Calculated properties

## ordered Hf<sub>0.5</sub>Ti<sub>0.5</sub>O<sub>2</sub> in P2/c
GGA-PBE results
formation energy: -3.23 eV per atom
experimental value: HfTiO4 (orthorhombic alpha-PbO2 type, disordered, Pbcn): formation enthalpy = -2034 kJ/mol, or -3.513 eV/atom (powder, 298 K, oxide-melt solution calorimetry with tabulated oxide enthalpies)